We ran DFT (r2SCAN) on PbRh₂TiO₆ (space group No. 12) and found that its ΔH_f is -1.64 eV/atom. We ran DFT (r2SCAN) on Ta₄CoGe (space group No. 124) and found that its bulk modulus B_0 is 222 GPa. When HfMnNi₄Ga₂ (space group No. 166) is calculated with DFT (r2SCAN), the bulk modulus B_0 is 169 GPa. When ErSi (space group No. 62) is calculated with r2SCAN+rVV10, the ΔH_f is -0.93 eV/atom. We ran hybrid DFT (HSE06) on Tl2PdSe2 (space group Pm-3m) and found that its total magnetic moment per atom is 0.00 Bohr magnetons per atom. We ran r2SCAN+rVV10 with independent particles and HSE06's gap, at long wavelengths on Li₂NbVS₄ (space group No. 51) and found that its zero-frequency birefringence at the independent-particle level is 0.853 and its long-wavelength refractive index (IPA) is 3.41. We ran r2SCAN+D4, from the Fermi surface on HfPo (space group P4/nmm) and found that its ⟨ω_p⟩ is 2.34 eV. We ran r2SCAN+rVV10, from the Fermi surface on TlBaSn₂O₆ (space group No. 225) and found that its ⟨ω_p⟩ is 2.47 eV. When the (0001) face of CaCu₂Ga (space group No. 194) is calculated with DFT (r2SCAN), the surface energy γ is 0.92 J/m^2. We ran r2SCAN+D4 on ZnCN₂ (space group No. 166) and found that its V/N is 10.5 Å³ per atom. As measured, ZnCN2 (I-42d) has a volume of 13.16 Å³/atom (293 K, diffraction). We ran PBE0 on Sr2ZrGeO6 (space group Fm-3m) and found that its high-frequency dielectric constant is 3.89, its lowest zone-center optical phonon frequency is -86 cm⁻¹ and its highest Γ-point phonon frequency including LO–TO splitting is 852 cm⁻¹. We ran r2SCAN+rVV10 on the (331̄) face of Mg₂HgTe₃ (space group No. 9) and found that its surface energy γ is 0.39 J/m^2. We ran DFT (r2SCAN) on Fe6GeSi (space group P4/mmm) and found that its volumetric mass density is 7.77 g/cc, its decomposition energy (negative if stable) is 40 meV/atom, its cohesive energy is 4.67 eV/atom and its electronic density of states at the Fermi level N(E_F) is 0.72 per eV per atom. When ordered CaTa₀.₅Nb₀.₅O₂F (space group No. 28) is calculated with DFT (r2SCAN), the volumetric mass density is 5.98 g/cc, the decomposition energy (negative if stable) is 20 meV/atom and the cohesive energy is 6.48 eV/atom. We ran DFT (r2SCAN) on NbGaAl4 (space group P6322) and found that its total magnetic moment per atom is 0.00 Bohr magnetons per atom. When PrZn3P3 (space group P63/mmc) is calculated with hybrid DFT (HSE06) (remark: 4f levels left out), the theoretical E_g (direct) is 1.64 eV and the theoretical SOC-corrected band gap is 0.44 eV. When B3 MgTe is calculated with G0W0 with spin-orbit coupling, the theoretical VBM–CBM gap is 3.93 eV. Measurements on it find a band gap of 3.5 eV (quoted in the Experimental column of Table 1). When TaAlC2 (space group I-42d) is calculated with TASK, the theoretical TASK band gap indirectness (E_dir − E_g) is 0.10 eV. When SrCa₄Se₃ (space group No. 107) is calculated with DFT-PBEsol, the ΔH_f is -1.48 eV/atom. We ran r2SCAN+rVV10 on BeGaAsTe (space group No. 156) and found that its volumetric mass density is 5.19 g/cc, its decomposition energy (negative if stable) is 25 meV/atom and its cohesive energy is 3.55 eV/atom. We ran r2SCAN+U on TiVO3 (space group R-3) and found that its bulk modulus B_0 is 190 GPa. We ran DFT (r2SCAN) on the (001) surface of K5Sr2O2 (space group P4/mmm) (another cut) and found that its surface energy γ is 0.13 J/m^2. We ran PBEsol, for the best-conducting or the mean polarisation on YSiS (space group No. 156) (wavelength: 633, thickness: 10) and found that its lowest plasmon energy (best-conducting or mean polarization) is 1.83 eV. When MnFe (space group No. 123) (double counting: fixed, bands: r2scan, kelvin: 600) is calculated with r2SCAN+DMFT at 600 K with a fixed double counting, the resistivity change with the assumed scattering rate scaled by 0.1 is 14 %, the S²σ (paramagnetic, DMFT, T = 600 K) is 0.0 μW/(cm K²) and the paramagnetic DMFT electronic thermal conductivity at 600 K is 20.9 W/m·K. When Be₃V₂O₈ (space group No. 5) is calculated with DFT (r2SCAN), the bulk modulus B_0 is 123 GPa. We ran the Bethe-Salpeter equation (on r2SCAN's bands) on Na₂PO₃ (space group No. 12) and found that its Bethe-Salpeter binding energy E_b of the first singlet exciton is 1.685 eV, its energy of the first bright exciton relative to the lowest singlet exciton is 0.000 meV, its offset above S_1 of the lowest singlet exciton that is not optically dark is 0.000 meV, its total oscillator strength of the lowest bright exciton is 0.33 per nm³, its polarization-maximized oscillator strength of the lowest bright excitonic transition is 1.0 per nm³ and its ΔE_ST is 790.8 meV. When CsGaSBr₂ (space group No. 2) (temperature: 300) is calculated with Boltzmann equation in the hybrid HSE06, the mean relative phonon linewidth at room temperature (BTE, HSE06) is 24.19 %. When ZrSi₂O₆ (space group No. 162) is calculated with DFT (r2SCAN), the total magnetic moment per atom is 0.00 Bohr magnetons per atom. We ran DFT-PBEsol on Mg₅Al₁₄Si₅P₂₄ (space group No. 1) and found that its volumetric mass density is 2.32 g/cc and its decomposition energy (negative if stable) is 10 meV/atom. We ran hybrid DFT (HSE06) on MgNb₂O₄ (space group No. 58) and found that its high-frequency dielectric constant is 8.08, its lowest zone-center optical phonon frequency is 79 cm⁻¹ and its highest Γ-point phonon frequency including LO–TO splitting is 755 cm⁻¹. We ran DFT (r2SCAN) on the (10-1) surface of Ti4N3 (space group P2/c) and found that its work function φ is 3.11 eV. We ran hybrid DFT (HSE06) on Na2Cu2SeS (space group Pmmn) and found that its theoretical VBM–CBM gap is 1.40 eV.